At the PET-OMat-S (machine-learned potential) level, In₂Ga₃AlP₆ (space group No. 8) (remark: without LO-TO splitting) shows a highest Γ-point phonon frequency of 418 cm^-1.

At the PBEsol level, 4H-carborundum (+2.4% [1-100] uniaxial strain) (remark: without LO-TO splitting) shows a highest Γ-point phonon frequency of 899 cm^-1. Experiment gives unstrained SiC (3C (zinc blende), F-43m) a highest zone-centre phonon of 797.5 cm⁻¹ (292 K, FTIR reflectance).